When Cu3Au-type PbPd3 is calculated with revTPSS, the volume is 16.4 A^3/atom. As measured, it has a volume of 16.16 Å³/atom (diffraction).
When rock salt CTi is calculated with rev-vdW-DF2, the volume is 10.1 A^3/atom. When it is measured, the volume is 10.13 Å³/atom (diffraction).
When monoclinic Cu2GeS3 is calculated with B3LYP, the volume is 19.7 A^3/atom.
When Pt is calculated with vdW-DF2, the volume is 17.4 A^3/atom. When it is measured, the volume is 15.08 Å³/atom (diffraction).
When cubic O3Y2 is calculated with DFT (PBE), the volume is 15.1 A^3/atom. Measurements on O3Y2 (Ia-3) find a volume of 14.87 Å³/atom (diffraction).
When AsNaSe2 in Pbca is calculated with r2SCANh, the volume is 26.8 A^3/atom. When it is measured, the volume is 26.13 Å³/atom (diffraction).
When orthorhombic GeN2Zn is calculated with DFT (PBEsol), the volume is 11.3 A^3/atom. As measured, GeN2Zn (Pna21) has a volume of 11.40 Å³/atom (diffraction).
We ran DFT (PBE) on NaO6ScSe2 in Pnma and found that its volume is 15.1 A^3/atom. In the lab, it shows a volume of 14.24 Å³/atom (298 K, diffraction).
We ran SCAN on Cs2CrO4 in Pnma and found that its volume is 21.0 A^3/atom. Experimentally, it has a volume of 20.71 Å³/atom (diffraction).
When α-CTa2 is calculated with HSEsol, the volume is 13.5 A^3/atom. In the lab, CTa2 (P-3m1) shows a volume of 13.77 Å³/atom (293 K, diffraction).
We ran DFT (PBE) on pyrite-type As2Pt and found that its volume is 18.6 A^3/atom. As measured, it has a volume of 17.70 Å³/atom (diffraction).
When B6Pr in Pm-3m is calculated with PBE+D3, the volume is 10.0 A^3/atom. Measurements on it find a volume of 10.00 Å³/atom (diffraction).
When UO2 in Fm-3m is calculated with vdW-DF3-opt2, the volume is 13.1 A^3/atom. Experimentally, UO2 (Fm-3m) has a volume of 13.63 Å³/atom (diffraction).
We ran optB88-vdW on Bi4Ce3Pd3 in I-43d and found that its volume is 25.4 A^3/atom.
When Cs2AgSbCl6 double perovskite in Fm-3m is calculated with r2SCAN-L, the volume is 30.7 A^3/atom. Measurements on it find a volume of 30.32 Å³/atom (213 K, diffraction).
When B3NaO5 in P21/c is calculated with optB88-vdW, the volume is 11.1 A^3/atom. Experiment gives B3NaO5 (P21/c) a volume of 11.12 Å³/atom (diffraction).
When D024 Pd3Zr in P63/mmc is calculated with MACE-MPA-0 (a learned potential that was trained on PBE), at its own relaxed structure and not DFT's, the volume is 16.4 A^3/atom. Experimentally, Pd3Zr (P63/mmc) has a volume of 15.74 Å³/atom (diffraction).
We ran B3LYP on Cs2In2O16Te6 in P-1 and found that its volume is 19.7 A^3/atom. Measurements on it find a volume of 17.95 Å³/atom (298 K, diffraction).
We ran r2SCAN meta-GGA on antifluorite GeMg2 and found that its volume is 21.5 A^3/atom.
We ran MS2 on D-type Er2S3 and found that its volume is 22.8 A^3/atom. When it is measured, the volume is 22.95 Å³/atom (diffraction).
When Cu2O5S2Sc2Sr3 in I4/mmm is calculated with r2SCAN meta-GGA, the volume is 15.3 A^3/atom. Experimentally, it has a volume of 15.42 Å³/atom (diffraction).
We ran SCAN on gamma-N4Si3 in Fd-3m and found that its volume is 8.2 A^3/atom. When N4Si3 (P63/m) is measured, the volume is 10.39 Å³/atom (200 K, diffraction).
We ran BLYP on GeLi4S4 in Pnma and found that its volume is 19.9 A^3/atom. Experiment gives GeLi4S4 (Pnma) a volume of 18.59 Å³/atom (diffraction).
We ran revTPSS on xenotime O4PTb and found that its volume is 12.2 A^3/atom. In the lab, O4PTb (I41/amd) shows a volume of 12.19 Å³/atom (diffraction).
When anosovite-type N5Ta3 is calculated with vdW-DF-cx, the volume is 12.8 A^3/atom. Measurements on N5Ta3 (Cmcm) find a volume of 12.82 Å³/atom (diffraction).
We ran PBE+D3 on EuRu4Sb12 in Im-3 and found that its volume is 23.5 A^3/atom.
We ran LAK on CV2 in Pbcn and found that its volume is 11.0 A^3/atom. Experiment gives it a volume of 10.99 Å³/atom (diffraction).
We ran r2SCANh on beta-AlF6K3 and found that its volume is 15.0 A^3/atom.
When FeSi-type OsSi is calculated with vdW-DF2, the volume is 15.0 A^3/atom. As measured, OsSi (P213) has a volume of 13.22 Å³/atom (diffraction).
We ran r2SCAN+D3 on zinc blende GaN and found that its volume is 11.3 A^3/atom. Measurements on GaN (P63mc) find a volume of 11.52 Å³/atom (diffraction).
When BBr3O7Pb7 in C2/c is calculated with r2SCAN+D3, the volume is 21.2 A^3/atom. In experiments on it, the volume is 21.17 Å³/atom (293 K, diffraction).
When GaKSe4Sn in I222 is calculated with DFT (PBE), the volume is 33.8 A^3/atom.